SrP (P-62m): calculated and measured properties

Lattice constant a
- calculated, PBEsol: 8.001 Å
- calculated, r²SCAN: 8.077 Å
- measured: 8.04 Å (diffraction)

Volume
- calculated, PBE: 28.57 Å³/atom
- calculated, PBEsol: 27.45 Å³/atom
- calculated, HSE06+D3: 26.87 Å³/atom
- calculated, r2SCAN+rVV10: 28.14 Å³/atom
- calculated, PET-MAD-S 1.6 (machine-learned potential): 28.46 Å³/atom
- calculated, PET-OMAD-S (machine-learned potential): 27.45 Å³/atom
- calculated, LAK: 29 Å³/atom
- calculated, HSEsol: 27.57 Å³/atom
- calculated, LDA: 26.6 Å³/atom
- calculated, r²SCAN: 28.49 Å³/atom
- calculated, HSE06: 28.32 Å³/atom
- measured: 28.14 Å³/atom (diffraction)

Lattice constant c
- calculated, r²SCAN: 6.052 Å
- calculated, PBEsol: 5.959 Å
- measured: 6.031 Å (diffraction)